{"compound": "AlZnCa", "space_group": "#12", "system": "Mg-on-Zn substitution, 1 in 12", "method": "DFT-PBEsol", "D(E) averaged from about 0.4 eV below to about 0.4 eV above E_F [states/eV per atom]": 0.488}
{"compound": "1T-hafnium ditelluride", "space_group": "#164", "system": "Cd-on-Hf substitution, 1 in 9", "method": "HSE06+D3(BJ)", "D(E) averaged from about 0.4 eV below to about 0.4 eV above E_F [states/eV per atom]": 0.230}
{"compound": "Ir4PdTi11", "space_group": "#71", "system": "close pair", "method": "hybrid DFT (HSE06)", "D(E) averaged from about 0.4 eV below to about 0.4 eV above E_F [states/eV per atom]": 0.844}
{"compound": "AuSrBa2", "space_group": "#123", "system": "La-on-Ba substitution, 1 in 16", "method": "hybrid DFT (HSE06)", "D(E) averaged from about 0.4 eV below to about 0.4 eV above E_F [states/eV per atom]": 0.880}
{"compound": "BiAg14Au", "space_group": "#38", "system": "neutral Ag-site vacancy (site 2 of 7), 32-atom cell", "method": "r2SCAN+rVV10", "D(E) averaged from about 0.4 eV below to about 0.4 eV above E_F [states/eV per atom]": 0.289}
{"compound": "W3NbSe7Te", "space_group": "#156", "method": "r2SCAN+D3(BJ)-ATM", "D(E) averaged from about 0.4 eV below to about 0.4 eV above E_F [states/eV per atom]": 0.264}
{"compound": "iron monoaluminide (FeAl)", "space_group": "#74", "method": "DFT (r2SCAN)", "D(E) averaged from about 0.4 eV below to about 0.4 eV above E_F [states/eV per atom]": 0.613, "spin polarization near the Fermi level [%]": -54.39, "largest local spin magnetic moment μ_spin [μ_B]": 2.275, "lab value": "FeAl (Pm-3m): ordered moment 0 μB (for Fe)"}
{"compound": "Cu3NiRuCo2", "space_group": "#42", "method": "r2SCAN+rVV10", "D(E) averaged from about 0.4 eV below to about 0.4 eV above E_F [states/eV per atom]": 0.842, "spin polarization near the Fermi level [%]": -37.67, "largest local spin magnetic moment μ_spin [μ_B]": 2.024}
{"compound": "molybdenum mononitride (MoN)", "space_group": "#156", "system": "Sn-on-Mo substitution, 1 in 18", "method": "hybrid DFT (HSE06)", "D(E) averaged from about 0.4 eV below to about 0.4 eV above E_F [states/eV per atom]": 0.420}
{"compound": "SnVMo2S8", "space_group": "#156", "method": "r2SCAN+rVV10", "D(E) averaged from about 0.4 eV below to about 0.4 eV above E_F [states/eV per atom]": 0.137, "spin polarization near the Fermi level [%]": -7.64, "largest local spin magnetic moment μ_spin [μ_B]": 1.073}
{"compound": "AuV2", "space_group": "#69", "method": "vdW-DF-cx", "D(E) averaged from about 0.4 eV below to about 0.4 eV above E_F [states/eV per atom]": 0.900}
{"compound": "In4AuTi5", "space_group": "#123", "system": "neutral H interstitial, 40-atom cell", "method": "optB88-vdW", "D(E) averaged from about 0.4 eV below to about 0.4 eV above E_F [states/eV per atom]": 0.886}
{"compound": "WTa2Se4Te2", "space_group": "#156", "system": "neutral B interstitial, 36-atom cell", "method": "rVV10", "remark": "doubtful: the cells may differ in a second way, such as a distortion that only some of them made, so their differences needn't come from the stated change", "D(E) averaged from about 0.4 eV below to about 0.4 eV above E_F [states/eV per atom]": 0.502}
{"compound": "Cu2SrO3", "space_group": "#59", "method": "DFT (r2SCAN)", "D(E) averaged from about 0.4 eV below to about 0.4 eV above E_F [states/eV per atom]": 0.297}
{"compound": "In2BaSb", "space_group": "#99", "method": "DFT (r2SCAN)", "D(E) averaged from about 0.4 eV below to about 0.4 eV above E_F [states/eV per atom]": 0.256}
{"compound": "Hf2Ti2Se7Te", "system": "neutral Se vacancy (site 7 of 7) in a sheet, 36-atom cell", "method": "r2SCAN+SOC", "D(E) averaged from about 0.4 eV below to about 0.4 eV above E_F [states/eV per atom]": 0.404}